{"formula": "CsCl-type MgPd", "sg": "No. 221", "xc": "MACE-MPA-0 (machine-learned potential)", "bulk modulus [GPa]": 87}
{"formula": "WCrSe4", "sg": "P-6m2", "xc": "PBE", "directional harmonic mean hole mass ⟨1/mh*⟩⁻¹ [mₑ]": 1.401}
{"formula": "trigonal Mg₃CdZn₂Se₆", "sg": "No. 156", "xc": "PBE", "lattice parameter a [Å]": 4.200, "unit-cell parameter c [Å]": 20.63, "mass density [g/cm3]": 4.162, "average nearest-neighbour interatomic distance [Å]": 2.547, "shortest Se–X distance (X in the first shell) [Å]": 2.483, "maximum first-shell Se–neighbour separation r_max [Å]": 2.671}
{"formula": "tetragonal MgPb₂Hg₃S₆", "sg": "No. 123", "xc": "HSE06", "calculated E_gap [eV]": 0.00}
{"formula": "Sc₂SeTe₂", "case": "2D sheet, uniaxial strain εyy = +2.4%, y in-plane and ⊥ shortest lattice vector", "xc": "HSE06", "ionization energy [eV]": 5.70}
{"formula": "trigonal YScAlN₃", "sg": "No. 156", "case": "uniaxial strain ∥ [11̄00]: +2.4%", "xc": "GW (G0W0 from LDA)", "calculated smallest direct gap [eV]": 2.379}
{"formula": "orthorhombic ZrSiO₄", "sg": "No. 47", "xc": "PBE", "mass density [g/cm3]": 4.689, "average nearest-neighbour interatomic distance [Å]": 1.912, "lattice parameter a [Å]": 2.992, "cell parameter along the b axis [Å]": 6.519, "unit-cell parameter c [Å]": 6.658, "average Zr-site bond length (6 nearest neighbors) [Å]": 2.050, "expt.": "ZrSiO4 (zircon, I41/amd): density 4.68 g/cm³ (theoretical density)"}
{"formula": "rhombohedral PbSnSSe", "sg": "No. 160", "xc": "PBEsol", "remark": "without LO-TO splitting", "maximum zone-center phonon frequency (no LO-TO splitting) [cm-1]": 185}
{"formula": "LaCu2Si2", "sg": "I4/mmm", "xc": "r2SCAN+D3(BJ)", "average DOS within approximately ±0.2 eV of the Fermi level [states/eV per atom]": 0.270}
{"formula": "trigonal ordered MoS₁.₅Se₀.₅", "sg": "No. 156", "case": "uniaxial strain ∥ [11̄00]: +3.6%", "xc": "LDA", "directional harmonic mean hole mass ⟨1/mh*⟩⁻¹ [mₑ]": 0.662, "strain energy [meV per atom]": 14.53, "stress along the uniaxial loading direction (positive for tension) [GPa]": 7.186}
{"formula": "orthorhombic Zn₂SnO₄", "sg": "No. 55", "case": "+1% (001) biaxial strain, out-of-plane dimension fixed", "xc": "PBE", "average electron effective mass [mₑ]": 0.15, "expt.": "unstrained Zn2SnO4 (Fd-3m): electron mass 0.23 m_e"}
{"formula": "hexagonal LiIn₃", "sg": "No. 194", "xc": "revPBE", "ΔEf [eV atom⁻¹]": -0.13}
{"formula": "rhombohedral Cs₄BiTaCl₁₂", "sg": "No. 166", "case": "-0.5% equibiaxial strain in (0001)", "xc": "PBE", "volume [Å³/atom]": 37.2}
{"formula": "hexagonal ordered Ge₁.₅Si₁.₅N₄", "sg": "No. 174", "case": "-0.75% equibiaxial strain in (0001)", "xc": "PBE", "volume [Å³/atom]": 11.5}
{"formula": "AuCu3-type LaSn₃", "xc": "PBE+D3", "calculated E_gap [eV]": 0.00, "expt.": "band gap 0 eV (a metal, no gap)"}
{"formula": "NiCo3Si8", "sg": "Cmmm", "xc": "PET-OMat-S (machine-learned potential)", "volume [Å³/atom]": 12.8}
{"formula": "Ge2SSe", "case": "sheet", "xc": "PW91", "directional harmonic mean hole mass ⟨1/mh*⟩⁻¹ [mₑ]": 0.352}
{"formula": "tetragonal RuNiSi₂", "sg": "No. 123", "xc": "PET-OMat-S (machine-learned potential)", "elastic modulus C44 [GPa]": 71.74, "νH": 0.357, "polycrystalline P-wave velocity [km s⁻¹]": 6.300, "transverse elastic wave velocity in the polycrystal [km s⁻¹]": 2.971, "elastic-constant Debye temperature TD [K]": 434.6}
{"formula": "monoclinic InGa₅N₆", "sg": "No. 8", "xc": "HSE06@PBE", "calculated E_gap [eV]": 2.48}
{"formula": "SnZnTe2", "sg": "P63mc", "xc": "PET-OMat-S (machine-learned potential)", "ΔEf [eV atom⁻¹]": -0.27}
{"formula": "anatase-type ZrO2", "sg": "I41/amd", "case": "+1% uniaxial strain along [001]", "xc": "GW (G0W0 from PBE)", "calculated E_gap [eV]": 5.70, "expt.": "unstrained ZrO2 (phase not stated): band gap 5.7 eV (approximate)"}
{"formula": "monoclinic Co₅Pd₃", "sg": "No. 12", "xc": "PET-OMat-S (machine-learned potential)", "volume [Å³/atom]": 12.7}
{"formula": "tetragonal HfO₂", "sg": "No. 137", "xc": "MS2", "remark": "doubtful: it includes the strain energy of another functional's geometry", "ΔEf [eV atom⁻¹]": -3.48, "expt.": "HfO2 (phase not stated): formation enthalpy -1113 kJ/mol (298 K)"}
{"formula": "monoclinic InP₃O₉", "sg": "No. 9", "case": "-0.5% equibiaxial strain in (001)", "xc": "PET-OMAD-S+D3(BJ) (machine-learned potential)", "strain energy [meV per atom]": 0.242, "mean in-plane normal stress in the tension-positive convention [GPa]": -0.591}
{"formula": "tetragonal Fe₄Co₃Pd", "sg": "No. 123", "xc": "EAM (force field)", "bulk modulus [GPa]": 186}
{"formula": "Ga2AlP3", "sg": "I-4m2", "case": "-1% biaxial strain in the (110) plane", "xc": "GFN1-xTB (tight binding)", "strain energy [meV per atom]": 1.479, "mean in-plane normal stress in the tension-positive convention [GPa]": -1.090}
{"formula": "orthorhombic Ti₃CN₂", "sg": "No. 71", "xc": "SCAN", "average DOS within approximately ±0.2 eV of the Fermi level [states/eV per atom]": 0.339}
{"formula": "orthorhombic Tl₄MnBiF₉", "sg": "No. 26", "xc": "PBE+U", "lattice parameter a [Å]": 7.371, "cell parameter along the b axis [Å]": 11.17, "unit-cell parameter c [Å]": 7.047}
{"formula": "monoclinic Y₂HfTiO₇", "sg": "No. 8", "xc": "MACE-MPA-0 (machine-learned potential)", "ΔEf [eV atom⁻¹]": -3.58}
{"formula": "monoclinic Zr₃TiSiAl₃", "sg": "No. 6", "xc": "PBE", "remark": "doubtful", "DOS at the Fermi level [states/eV per atom]": 0.622}
{"formula": "MnVO4", "sg": "P21/c", "case": "+2.4% biaxial strain in the (010) plane, other dimensions held", "xc": "WC", "average DOS within approximately ±0.4 eV of the Fermi level [states/eV per atom]": 0.307, "DOS spin polarization near EF [%]": 74.77, "highest spin magnetic moment among all atomic sites [Bohr magnetons]": 3.141}
{"formula": "Hf2Ti3N5", "sg": "R-3m", "case": "-1% biaxial strain in the (0001) plane", "xc": "PBE", "lattice parameter a [Å]": 3.068, "unit-cell parameter c [Å]": 38.03, "mass density [g/cm3]": 9.172, "average nearest-neighbour interatomic distance [Å]": 2.169, "shortest Ti–X distance (X in the first shell) [Å]": 2.142, "maximum first-shell Ti–neighbour separation r_max [Å]": 2.157}